Computed values

Task: estimate the DFT (PBE) result for the orthorhombic PdSSe(010) surface [Pca21, no. 29] (17.6 Å film).
Answer: vacuum work function 4.3 eV

Q: What does DFT (PBEsol) give for the (100) surface of Co3Pd [Imm2] (5.1 Å film)?
A: The surface energy σ is 2.5 J/m^2.

Q: What does PBE0@PBE give for CdZnSSe [P3m1]?
A: The computed band-gap energy is 2.7 eV.
In the lab, Cd0.5Zn0.5S0.5Se0.5 (wurtzite, P63mc) shows a band gap of 2.43 eV (film, 300 K, optical transmission).

Q: What does DFT (PBEsol) give for cubic LaO6PPb2 [Fm-3m, no. 225]?
A: The ⟨ε∞⟩ is 6.862, the isotropically averaged refractive index n(λ → ∞) is 2.620 and the Δn (ne − no) is 0.000.

Q: What does DFT (PBE) give for Ca2As [I4/mmm]?
A: The lattice constant a is 4.580 Å, the unit cell dimension c is 15.86 Å, the density ρ is 3.095 g/cm^3, the mean distance to the closest neighbouring atom is 3.014 Å and the smallest interatomic separation is 2.958 Å.
When Ca2As (I4/mmm) is measured, a = 4.63, c = 15.56 Å (tetragonal).

Q: What does DFT (PBEsol) give for trigonal Al2CaSi2 [P-3m1, no. 164]?
A: The computed band-gap energy is 0.0 eV.
In experiments on Al2CaSi2 (P-3m1), the band gap is 0 eV (Al2CaSi2 type, a metal, no gap).

Task: estimate the DFT (PBEsol) result for the scheelite-type LuO4V(001) surface (8.2 Å film).
Answer: surface energy σ 0.8 J/m^2

Task: estimate the PET-MAD-S 1.6 (machine-learned potential) result for the FeB-type SiTi(010) surface (5.5 Å film).
Answer: surface energy σ 2.1 J/m^2

Q: What does DFT (PBE) give for rhombohedral C2HfTa [R-3m, no. 166]?
A: The mean density of states in a window of roughly ±0.4 eV centred on EF is 0.250 states/eV per atom.

Task: estimate the DFT (PBE) result for an Al_As (q = 0) center (next to 2 Al and 2 In) in tetragonal Al3As4In [P-4m2, no. 115] (32-atom cell).
Answer: average outward movement of the atoms coordinating the defect site 0.067 Å and greatest distance moved by any host atom 0.131 Å

Q: What does rev-vdW-DF2 give for a nanosheet of monoclinic MoSeTe [Pm, no. 6] (2 layers) (remark: doubtful)?
A: The vacuum work function is 4.6 eV.

Q: What does DFT (PBEsol) give for a V_I (q = 0) center in rhombohedral perovskite CsGeI3 (45-atom cell, from the pure elements)?
A: The formation enthalpy is 2.1 eV.

Task: estimate the r2SCAN meta-GGA result for the alpha-O3W(100) surface [P4/ncc, no. 130] (13.2 Å film).
Answer: ionization potential 9.0 eV

Task: estimate the WC result for a (111)-oriented slab of Ag3Ni (about 9 Å thick, with Pt for the outermost Ag).
Answer: vacuum work function 5.6 eV

Q: What does HSE06 hybrid DFT give for monoclinic GeO4Si [C2, no. 5]?
A: The computed widest gap in the density of states around EF is 6.007 eV and the computed energy separation between the highest filled and lowest empty states is 6.007 eV.

Q: What does DFT (PBE) give for the (11-20) surface of Zn2SSe [P3m1] (7.9 Å film)?
A: The ionization potential is 6.0 eV.

Q: What does HSE06@PBE give for a nanosheet of rhombohedral Bi2SSe2 [R-3m, no. 166] (1 layer)?
A: The conduction band minimum below the vacuum level is 4.8 eV.

Task: estimate the DFT (PBEsol) result for the α-Ti(0001) surface [P63/mmc, no. 194] (4.6 Å film).
Answer: mean distance to the closest neighbouring atom 2.635 Å, vertical distance between the film's topmost and bottommost nuclei 2.035 Å and smallest interatomic separation 2.635 Å

Q: What does PBE0@PBE give for the orthorhombic O5Ta2(010) surface [Cmmm, no. 65] (13.1 Å film)?
A: The computed minimum direct band gap is 4.434 eV.
Experiment gives bulk O5Ta2 (Amm2) a band gap of 4.0 eV (powder, diffuse reflectance).

Task: estimate the r2SCAN meta-GGA result for a neutral N interstitial in WMo7N8 [Pmm2] (32-atom cell, from the pure elements).
Answer: formation enthalpy 3.0 eV

Q: What does rev-vdW-DF2 give for TiTaC2 [R-3m]?
A: The mean density of states in a window of roughly ±0.2 eV centred on EF is 0.298 states/eV per atom and the average Fermi velocity is 6.745 10⁵ m/s.

Task: estimate the revPBE result for the (111) surface of Mn [Fm-3m] (6.1 Å film) (remark: doubtful).
Answer: vacuum work function 5.0 eV
Experimentally, Mn (I-43m) has a work function of 3.9 eV (polycrystal, preferred literature value).

Task: estimate the HSE06@PBE result for the orthorhombic Br3CsSr(100) surface [Pnma, no. 62] (8.4 Å film).
Answer: conduction band minimum below the vacuum level 2.1 eV

Q: What does MACE-MPA-0+D3(BJ) (machine-learned potential) give for rhombohedral AlInO3 [R3c, no. 161]?
A: The stiffness matrix element C44 is 91.21 GPa.

Task: estimate the WC result for the (11-20) surface of InGaAsSb [R3m] (6.4 Å film).
Answer: conduction band minimum below the vacuum level 4.7 eV

Task: estimate the revPBE result for the tetragonal GeMoSi(110) surface [I4mm, no. 107] (9.3 Å film).
Answer: mean density of states in a window of roughly ±0.2 eV centred on EF 0.552 states/eV per atom

Task: estimate the HSE06 hybrid DFT result for cubic BaCaO6Ru2 [Fm-3m, no. 225].
Answer: magnetic moment per atom 0.4 μB/atom

Task: estimate the DFT (PBEsol) result for monoclinic Mo2TaW3 [Cm, no. 8].
Answer: formation energy per atom -0.1 eV atom⁻¹

Q: What does DFT (PBEsol) give for the AlSb(110) surface (10.9 Å film)?
A: The mean distance to the closest neighbouring atom is 2.658 Å, the vertical distance between the film's topmost and bottommost nuclei is 9.244 Å and the smallest interatomic separation is 2.637 Å.

Task: estimate the DFT (PBE) result for the orthorhombic B2CoNi(010) surface [Pmc21, no. 26] (11.7 Å film).
Answer: mean density of states in a window of roughly ±0.2 eV centred on EF 0.538 states/eV per atom

Task: estimate the SevenNet-0 (machine-learned potential) result for SnPtS4 [Imma].
Answer: softest optical mode frequency at q = 0 (negative if unstable) 39.91 cm^-1

Q: What does r2SCAN meta-GGA give for rhombohedral C2CrTi [R-3m, no. 166]?
A: The mean density of states in a window of roughly ±0.4 eV centred on EF is 0.562 states/eV per atom.